How well do first-principles methods describe RbErS2 (R-3m)?

Lattice constant a. Calculations give 4.005 Å with GGA-PBEsol. Measurements give 4.026 Å (293 K, diffraction).

Lattice constant c. Calculations give 22.55 Å with GGA-PBEsol. Measurements give 22.802 Å (293 K, diffraction).

Volume. Calculations give 26.12 Å³/atom with GGA-PBEsol, 26.2 Å³/atom with MACE-MPA-0+D3(BJ) (machine-learned potential), 26.31 Å³/atom with r2SCAN+rVV10, 27.25 Å³/atom with SevenNet-0 (machine-learned potential) and 26.72 Å³/atom with r²SCAN. In the lab it is 26.67 Å³/atom (293 K, diffraction).